First-principles data

zinc blende AgI by HSE06@PBE → computed band gap 2.43 eV [experiment: band gap 2.8 eV (zincblende)]
ordered W0.5Mo0.5O3 (Pmm2), +3.38% shear strain between [010] and [100] by HSE06@PBE → computed band gap 1.82 eV
NaAu2N (P4/mmm) by WC → computed band gap 0.00 eV
TiPtS4 (P2/m), on the lattice of HfPtS4 by GW (G0W0 from PBE) → computed band gap 1.13 eV
InTe (C2/m), at 1.5 GPa by LDA → computed band gap 0.00 eV [experiment: InTe (tetragonal TlSe-type, I4/mcm) at ambient pressure: band gap 0.4 eV (77 K, scanning tunnelling spectroscopy)]
SnPt2Te6 (P-3m1), -2.4% uniaxial strain along [0001] by optB88-vdW → computed band gap 0.00 eV
NaScHf2O6 (Amm2) by r2SCAN → computed band gap 3.80 eV
IrNi3Ge2Si2 (Pm), +2% biaxial strain in the (001) plane by PBE → computed band gap 0.00 eV
WIrO4 (Cmmm) by LDA → computed band gap 0.00 eV
RuW2NbO8 (Cmmm), +4.5% uniaxial strain along [001] by PBE → computed band gap 0.00 eV
ordered Zr0.5Hf0.5O2 (P-4m2), -1% biaxial strain in the (001) plane by SCAN → computed band gap 4.86 eV
SrPbSiGeO6 (Pmmm) by GW (G0W0 from PBE) → computed band gap 2.43 eV
SnGeSi2O8 (Pmmm), +1.5% uniaxial strain along [010], other dimensions held by PBEsol → computed band gap 2.12 eV
Sr2ZrTiO6 (I4/m) by PBE0+D3(BJ) → computed band gap 5.01 eV
ordered InP0.4As0.4Sb0.2 (R3m) by LAK → computed band gap 0.00 eV
TiCoNiSi3 (R3m), +1% biaxial strain in the (0001) plane by revTPSS → computed band gap 0.00 eV